DFT results

CrMn2Al5 (I4/mmm, No. 139) | PBEsol | net moment: 0.74 μB per atom
Fe2Pt5Ni3 (C2/m, No. 12), under uniaxial strain of +2% in the [010] direction | BEEF-vdW | net moment: 0.97 μB per atom
Ti2Fe2Ir2SnAl (P-4m2, No. 115), under uniaxial strain of -3% in the [110] direction | HSE06 | net moment: 0.13 μB per atom
MnTiVSe4 (Cm), spins parallel | WC | net moment: 0.53 μB per atom
WV3S2Se6 (P3m1) | MGGAC | net moment: 0.25 μB per atom
CrCo7 (P4/mmm, No. 123), +1.5% (001) biaxial strain | r2SCAN | net moment: 1.88 μB per atom
CaCo2As2 (I4/mmm, No. 139) | HSE03 | net moment: 0.36 μB per atom
SRO327 (I4/mmm, No. 139), -1% (110) biaxial strain | HISS | net moment: 0.33 μB per atom
Cr2FeGaN (P4/mmm), -1.2% biaxial strain in the (001) plane | r2SCAN | net moment: 1.42 μB per atom
MnFeCo4Ga2 (R3m), +3.6% biaxial strain in the (11-20) plane, other dimensions held | PBEsol | net moment: 1.16 μB per atom
CeIrGe3 (I4mm, No. 107) | PBEsol+SOC | net moment: 0.08 μB per atom
MnAgCu2 (R-3m, No. 166) | OFR2 | net moment: 0.00 μB per atom
CuZnS2O8 (C2/m, No. 12), +2.25% biaxial strain in (001), no Poisson relaxation | HSE06 | net moment: 0.08 μB per atom
VOI (P2/c) | vdW-DF-C09 | net moment: 0.00 μB per atom
Pb3ZrTiRuO9 (Amm2, No. 38) | HSE06 | net moment: 0.13 μB per atom
TiVO4 (P212121) | optB88-vdW | net moment: 0.17 μB per atom
C14H16Cu2N8S4 (P-1, No. 2), at p = 1.5 GPa | rVV10 | net moment: 0.05 μB per atom
TiMnAu6 (P4/mmm, No. 123) | LAK | net moment: 0.79 μB per atom
PuAl2 (Cmmm, No. 65) | optB86b-vdW | net moment: 0.00 μB per atom
Au7Mn2 (P-31m) | LDA (VWN) (remark: not the ground state) | net moment: 0.92 μB per atom
IrCo2Cu2Al (Imm2, No. 44), at p = 3 GPa | r2SCAN | net moment: 0.65 μB per atom
Sr3Cr2O8 (R-3m, No. 166), under uniaxial strain of +0.75% in the [0001] direction | r2SCAN | net moment: 0.15 μB per atom [experiment: unstrained Sr3Cr2O8 (monoclinic, orbitally ordered, C2/c): saturation moment per atom = 0.1515 μB (single crystal, in a saturating field, 1.5 K, pulsed high-field magnetisation)]
Mn2RuZnC (P4/mmm, No. 123) | vdW-DF-cx (remark: not the ground state) | net moment: 0.79 μB per atom
MgTi4Co5 (P4/mmm, No. 123) | PBEsol (remark: doubtful) | net moment: 0.00 μB per atom
Co4In3Ni3 (P3m1, No. 156) | HSE06 (remark: doubtful: it relaxed to a cell whose proportions differ from the given one's by over 8%) | net moment: 1.06 μB per atom
CoNi5 (P-62m), +1% biaxial strain in the (0001) plane | TM | net moment: 0.85 μB per atom
MgMnW2O8 (P2, No. 3), uud state | TASK | net moment: 0.14 μB per atom
Co3Pt2Fe3 (R-3m, No. 166) | AM05 | net moment: 1.84 μB per atom
Ta2CoAl4 (Cm, No. 8) | r2SCAN | net moment: 0.22 μB per atom
Hf4Fe3Co (Pmmm) | r2SCAN | net moment: 0.18 μB per atom
RhCo5Ni4 (P3m1, No. 156), -1.5% (0001) biaxial strain | MS-PBEl | net moment: 1.21 μB per atom
CsCl-type NpAs (Pm-3m) | PBEsol | net moment: 1.94 μB per atom